B1 SrS, +1.2% uniaxial strain along [111]
functional: B3LYP
calculated smallest valence-to-conduction band gap at the same k-point: 4.768 eV
experiment: unstrained SrS (NaCl type, Fm-3m): smallest direct gap 4.83 eV (single crystal, 2 K, direct gap at X point)

cadmium telluride CdTe, -1% biaxial strain in the (001) plane
functional: GW (G₀W₀@PBEsol)
calculated smallest valence-to-conduction band gap at the same k-point: 1.332 eV
experiment: unstrained CdTe (cubic, F-43m): band gap 1.45 eV

ScGaN2 [P3m1], on the lattice of ScInN2
functional: DFT-PBEsol
calculated smallest valence-to-conduction band gap at the same k-point: 1.475 eV

B₂AsBi [P4̄m2, #115]
functional: WC
calculated smallest valence-to-conduction band gap at the same k-point: 0.733 eV

rutile SnO₂
functional: HSE06@PBE
calculated smallest valence-to-conduction band gap at the same k-point: 2.751 eV
experiment: band gap 3.5 eV (approximate)

chalcopyrite AlCuSe₂
functional: DFT (LDA)
calculated smallest valence-to-conduction band gap at the same k-point: 1.014 eV
experiment: band gap 2.67 eV (295 K)

zinc titanium oxide ZnTiO₃ [R3̄, #148], on the lattice of CdTiO3
functional: PBE0
calculated smallest valence-to-conduction band gap at the same k-point: 5.470 eV
experiment: unstrained ZnTiO3 (R-3): band gap 3.1 eV

barium sulfide BaS₃ [P4̄2₁m, #113]
functional: DFT-HSE06
calculated smallest valence-to-conduction band gap at the same k-point: 2.419 eV
experiment: BaS3 (P-421m): optical gap 2.6 eV (give or take 0.1, at room temperature, from a Tauc plot of transmittance, on a polycrystalline film)